Calculated properties

* BaPbSn₂O₆ (Amm2), +0.5% biaxial strain in the (001) plane: PBE+D3(BJ) calculated bandgap 1.07 eV
* GeBi₂Ga₂Te₇ (P-3m1), on the lattice of GeBi2Sb2Te7: HSE06 calculated bandgap 0.00 eV
* hcp Ru (P63/mmc): PBEsol+SOC calculated bandgap 0.00 eV [experiment: band gap 0 eV (a metal, no gap)]
* ordered WSe₁.₅Te₀.₅ (P3m1), -1% biaxial strain in the (0001) plane: PBE+D3(BJ) calculated bandgap 0.76 eV
* BiInN₂ (R-3m): PBE calculated bandgap 0.00 eV
* SrAl2ZrO6 (I-42m): HSE06 calculated bandgap 4.34 eV
* SnMoS₂Se₂ (P-6m2), +2% biaxial strain in the (0001) plane: SCAN calculated bandgap 0.00 eV
* BaZrNi8Sn2 (Cmmm), -0.75% uniaxial strain along [100]: PBEsol calculated bandgap 0.00 eV
* HfPtS₂Se₂ (P3m1), +2% uniaxial strain along [1-100], other dimensions held: PBE0@PBE (remark: doubtful: the step to a band edge, which was taken from another method's bands, may not hold here) calculated bandgap 1.91 eV
* ZrSnO4 (Cmmm): GW (G0W0@PBE) calculated bandgap 3.90 eV
* Si₂GeP₄ (P2₁/m), +4.5% uniaxial strain along [001], other dimensions held: r2SCAN calculated bandgap 0.00 eV
* Li₂InSb (P4/mmm): revPBE calculated bandgap 0.00 eV